Crystal, Space group, Case, Method, Remark, Calculated direct band gap [eV], measured
2H-SiC (10-10), P6₃mc, 13.3 Å thick hydrogen-passivated film, HSE06@PBE, -, 3.975, "bulk SiC (3C, F-43m): smallest direct gap = 6.0 eV (298 K)"
B₄N₃P (010), Cm, t_film = 6.8 Å, MS2, -, 2.969, -
WAsBr, P6₃mc, -, PBE0@PBE, -, 2.254, -
ordered InSe₀.₅S₀.₅, P-3m1, "2D form, thickness of 3 layers", PBE+D3(BJ), -, 1.037, -
CSi3, P3m1, "(11-20) surface, 8.4 Å film", PBE, doubtful: the gap is so narrow that the bands may be crossed or inverted, 0.299, -
GaSe, P-6m2, -, HSE06@PBE, -, 1.518, "smallest direct gap = 2.13 eV (ε, single crystal, 4.2 K, magneto-optical absorption)"
WMoS4, Pmma, -, HSE06, -, 1.994, "WMoS4 (alloy, P63/mmc): smallest direct gap = 1.85 eV (photoluminescence)"
ordered NaBiS₁.₅Te₀.₅ (010), Cm, t_film = 6.3 Å, PBE, -, 0.515, -
MoPtS₃Se, Pm, "2D form, thickness of 2 layers", optB88-vdW, -, 0.267, -
ordered W₀.₅Mo₀.₅Se₂, C2/m, -, GLLB-SC, -, 1.599, "W0.5Mo0.5Se2 (alloy, P63/mmc): smallest direct gap = 1.6 eV (80 K, reflectance)"
phenacite-type Ge₃N₄, -, -, HSE06@PBE, -, 3.611, -
3R-MoTe₂, -, "2D form, layer number N = 1", GLLB-SC, -, 1.465, bulk MoTe2 (P63/mmc): smallest direct gap = 1.03 eV (room-temperature photoluminescence)
Bi₃SbTe₆, Pm, "2D form, layer number N = 1", HSE06, -, 1.550, -
alpha-CaH₂, -, -, GLLB-SC, -, 6.647, -
ordered Zr₀.₅Ti₀.₅O₂ (010), P2₁/m, t_film = 7.7 Å, HSEsol, -, 5.373, "bulk Zr0.5Ti0.5O2 (alloy, Pbcn): band gap = 3.65 eV (diffuse reflectance at room temperature)"
alpha-Ga₂O₃ (0001), -, t_film = 9.0 Å, PBE+D3(BJ), -, 2.953, "bulk Ga2O3 (α (corundum), R-3c): smallest direct gap = 5.3 eV"